Calculated properties

Cd3N2 in #164 (lattice fixed to that of Ca3N2) was studied in r²SCAN, where its minimum optical phonon frequency ω_min at the Γ point (imaginary modes negative) equals -140.1 cm-1. TiMoRu2 in Cmcm was studied in PET-OMat-S (machine-learned potential) (remark: without LO-TO splitting), where its highest optical phonon frequency at Γ equals 273 cm-1. LuTaSe4 in #15 was studied in PBEsol, where its K0 equals 71 GPa. Within r²SCAN, kesterite Cu2ZnSnS4 (-3% axial strain in the [001] direction) is found to have an average strain perpendicular to the loading direction of 1.184 %. Within PET-OMAD-S+D3(BJ) (machine-learned potential), SrO2 in #15 is found to have a directionally averaged lattice thermal conductivity κL at 300 K of 5.307 W/m-K and a lattice thermal conductivity (κxx + κyy + κzz)/3 at 300 K with one isotope per element of 5.318 W/m-K. Be2Zn3S2Te3 in #160 was studied in HSE06, where its effective mass of electrons equals 0.24 m_0. Within vdW-DF-cx, Mg2RuIn in P63/mmc (remark: doubtful: it includes the strain energy of another functional's geometry) is found to have a heat of formation of -0.01 eV per atom. Within PBEsol, In4NSb3 in #25 (remark: without LO-TO splitting) is found to have a highest optical phonon frequency at Γ of 465 cm-1. Pd9CdIn2 in #164 was studied in optPBE-vdW, where its theoretical energy gap equals 0.00 eV. MgCd3S3Te in #31 was studied in PBEsol (remark: doubtful: two programs disagree under PBEsol), where its V/N equals 26.3 Å³/atom. Experimentally, KTaO3 (Pm-3m) has a highest zone-centre phonon of 543 cm⁻¹ (powder, 300 K, infrared reflectivity). Within PET-OMAD-S (machine-learned potential), cubic perovskite KTaO3 (initial space group: Pm-3m) (remark: without LO-TO splitting) is found to have a highest optical phonon frequency at Γ of 525 cm-1. Mg2SnSiN4 in I-42m (-4.5% uniaxial strain along [100]) was studied in PBEsol, where its theoretical minimum direct energy gap equals 1.835 eV. PtS in P42/mmc (-1% uniaxial strain along [100]) was studied in PET-OMat-S (machine-learned potential), where its strain energy Es equals 0.733 meV/atom and its uniaxial stress (tension positive) equals -1.240 GPa. Within r²SCAN, VFe4AlSi2 in #166 (biaxially strained by -1.5% in the (10-10) plane) is found to have a theoretical energy gap of 0.60 eV. Within MACE-MPA-0 (machine-learned potential), CaCu2Si2N in I4/mmm is found to have an elastic tensor component C44 of 37.16 GPa, a νH of 0.346, a polycrystalline longitudinal elastic wave velocity vl of 5.853 km s⁻¹, a polycrystalline transverse sound velocity of 2.837 km s⁻¹ and a Debye characteristic temperature from elastic data of 385.8 K. Fe2Co in Cmmm was studied in PBEsol+DMFT, where its theoretical energy gap equals 0.00 eV.